| crystal | symmetry | case | theory | remark | result | measured |
|---|---|---|---|---|---|---|
| HfKLaO6Ti | Pm | superlattice period 1 + 1 | GGA-PBEsol | - | formation energy -3.29 eV/atom | - |
| zirconium titanium vanadium germanide ZrTi2VGe4 | Pmmm | - | GGA-PBEsol | - | volume 15.9 Å³/atom | - |
| WSe2 | - | sheet, two layers, turned 180°, Se over a hollow | HSE06@PBE | - | calculated band gap 1.96 eV | - |
| InS | - | sheet, two layers, parallel, S over In | PBE+D3(BJ) | - | electron affinity 4.71 eV | - |
| ZrSeTe | - | sheet, two layers, turned 180°, Te over a hollow | r²SCAN | doubtful: the smearing may have much effect on the result | calculated smallest direct gap 0.750 eV | - |
| As2Ge2P2PbSn | Cm | superlattice period 1 + 1 | GGA-PBEsol | - | density 6.656 g/cm³; mean distance to the nearest neighbour 2.556 Å; lattice constant a 7.030 Å; lattice constant b 3.748 Å; lattice constant c 12.99 Å; β of the conventional cell 95.10 ° | - |
| C4Si2TaW | I-4 | superlattice period 1 + 1 | r2SCAN+SOC | - | density of states within about 0.4 eV of the Fermi level 0.511 states/eV per atom | - |
| nickel gallium germanide Ni6GaGe | P4/mmm | superlattice period 1 + 1 | LDA | - | net magnetic moment 0.01 μB/atom | - |
| Ag | Fm-3m | - | r2SCAN+D4 | - | volume 17.0 Å³/atom | volume = 17.06 Å³/atom (diffraction) |
| Fe2CuPtNi4 intermetallic | P2/m | superlattice period 1 + 1 | GGA-PBEsol | doubtful: it includes the strain energy of another functional's geometry | formation energy 0.01 eV/atom | - |
| SeSnTe | - | 2D sheet, bilayer, parallel stacking, Te over Te | PBE+D3(BJ) | - | calculated band gap 0.00 eV | - |
| Al2As2GaP | Imm2 | - | GGA-PBE | - | volume 22.6 Å³/atom | - |
| zinc aluminum sulfide ZnAl2S4 | - | 2D sheet | LDA | doubtful | work function 3.55 eV | - |
| BInN2 | P3m1 | - | GGA-PBE | doubtful: it includes the strain energy of another functional's geometry | formation energy 0.21 eV/atom | - |
| ThPS | P4/nmm | - | vdW-DF-cx | doubtful: the cells may differ in a second way, such as a distortion that only some of them made, so their differences needn't come from the stated change | density of states within about 0.4 eV of the Fermi level 0.332 states/eV per atom | - |
| ordered Hf0.5Ti0.5H2 | P4/nmm | superlattice period 2 + 2 | GGA-PBEsol | - | formation energy -0.59 eV/atom | - |
| ordered ZnS0.5Te0.25Se0.25 | P-4m2 | superlattice period 2 + 2 | GGA-PBE | - | formation energy -0.65 eV/atom | - |
| molybdenum telluride MoTe2 | - | 2D sheet, bilayer, 180° twist, Te on top of Te | optB86b-vdW | - | electron affinity 3.96 eV | - |
| ordered Ga0.5Al0.5As0.5P0.5 | Pmm2 | superlattice period 1 + 1 | MACE-MPA-0+D3(BJ) (machine-learned potential) | - | volume 21.5 Å³/atom | - |
| ordered Hf2PtAl0.5Ga0.5 | Pmmm | superlattice period 1 + 1 | MACE-MPA-0 (machine-learned potential) | - | volume 18.3 Å³/atom | - |
| ordered In0.5Ga0.5Te | - | 2D sheet, double layer, interlayer rotation 180°, Te at the In top site | SCAN | doubtful | ionization energy 5.30 eV | - |
| zirconium sulfide ZrS2 | - | 2D sheet | PBE+D3(BJ) | - | formation energy -1.59 eV/atom | - |
| Ti2PdPtGeSi | Pmm2 | 1 + 1 superlattice | BLYP | doubtful: it includes the strain energy of another functional's geometry | formation energy -0.74 eV/atom | - |
| GaTe | - | sheet, two layers, turned 180°, Te over a hollow | PBE0@PBE | - | ionization energy 5.40 eV | - |
| GeHgSe2 | - | 2D sheet | r²SCAN | doubtful | ionization energy 5.76 eV | - |
| CuAu-ordered In0.5Ga0.5P | - | - | GGA-PBEsol | - | hole mass (harmonic mean over directions) 0.160 m_e | - |
| MnFe3Ni3Co | Amm2 | 1 + 1 superlattice | LDA | - | net magnetic moment 1.85 μB/atom | - |
| zinc blende AlAs | - | - | PET-OMAD-S+D3(BJ) (machine-learned potential) | - | formation energy -0.36 eV/atom | formation enthalpy = -116.3 kJ/mol, or -0.6027 eV/atom (zincblende, 300 K) |
| Zn4SeSTe2 | P3m1 | 1 + 1 superlattice | Stillinger-Weber (force field) | - | elastic constant C44 28.20 GPa | - |
| rock salt CaTe | Fm-3m | - | LDA | - | mean electron effective mass 0.34 m_e | - |
| PdIr intermetallic | P-6m2 | superlattice period 1 + 1 | GGA-PBE | - | formation energy 0.18 eV/atom | - |
| ordered W0.5Mo0.5Ni3 | P-6m2 | - | GGA-PBE | - | formation energy -0.04 eV/atom | - |